formula  symmetry  case  measured  functional  volume [Å³ per atom]
B11 AgTi  P4/nmm  -  AgTi (P4/mmm): volume = 17.17 Å³/atom (diffraction)  PBEsol  16.6
GeSi5N8  I-4  +1.6% biaxial strain in the (001) plane  -  PBEsol  10.0
W3Al  Pm-3n  -  -  PBEsol  15.2
Al3Hf2C2N3  Imm2  -  -  PBE  10.5
In8Se5S3  P3m1  -  -  MACE-MPA-0+D3(BJ) (machine-learned potential)  29.1
InAl3P2As2  Pmm2  +3% biaxial strain in the (010) plane  -  GFN1-xTB (tight binding)  23.5
RhLaGe3  I4mm  -  -  optB88-vdW  20.9
GeMoSi  P-62m  pressure: 3 GPa  -  PBEsol  14.7
Zn2SiO4 (zinc silicate)  I-42d  +3.6% [001] uniaxial strain  unstrained Zn2SiO4 (R-3): volume = 12.42 Å³/atom (diffraction)  MACE-MPA-0 (machine-learned potential)  11.9
CuAu-ordered InGaP2  P-4m2  -  -  PET-OMAD-S (machine-learned potential)  22.7
Mo2W2Nb  Fmmm  -  -  PBE  16.3
Ti2SiGe  Pmmm  +2% biaxial strain in the (001) plane  -  PBE  15.6
BaTiO3 (barium titanate)  C222_1  under biaxial strain of +2.4% in the (001) plane  unstrained BaTiO3 (R3m): volume = 12.84 Å³/atom (diffraction)  PBEsol  13.5
Hf2CaSrO6  P4/mmm  pressure: 6 GPa  -  PBE  13.5
Ni2NaP2O8  P2_1/c  -  -  PBE+U  11.6
WZrN2  P-6m2  -  -  PBEsol  12.6
MoO2 (molybdenum dioxide)  I4_1/amd  -  MoO2 (P21/c): volume = 10.96 Å³/atom (diffraction)  rev-vdW-DF2  12.9
AlIn  R-3m  -  -  optB88-vdW  23.3
Ni3Co3Mg2C2  Pmmm  -  -  LDA  10.2
cubic perovskite sodium tantalate  -  -  volume = 12.15 Å³/atom (diffraction)  r²SCAN+SOC  12.3
W2Hf2CaS6  P4/mmm  pressure: 10 GPa  -  CHGNet 0.3.0 (machine-learned potential)  17.4
CoNi3  P63/mmc  -  -  EAM (force field)  11.0
GaCuPCl  R3m  -  -  PBE  21.0
CuInGeSe4  I-4  -  -  r2SCAN  25.7
AlGa2InSb4  Pmm2  pressure: 6 GPa  -  PET-OMat-S (machine-learned potential)  28.4
Ga2SiO5  Pnnm  under biaxial strain of +0.5% in the (010) plane  -  SevenNet-l3i5+D3(BJ) (machine-learned potential)  11.9
NiLuP  F-43m  -  -  PET-OMat-S+D3(BJ) (machine-learned potential)  16.0
Ga3P2Sb  P3m1  under biaxial strain of -3% in the (0001) plane  -  r2SCAN  21.9
MoWS2Se2  P-6m2  -  -  GFN1-xTB (tight binding)  18.2
Cd2SeTe  R3m  -  -  PBE  33.4
VSr2InO6  P4/mmm  -  -  PBEsol  12.8
Sn2SiGeO8  Pmmm  under biaxial strain of +1% in the (001) plane  -  PBEsol  10.7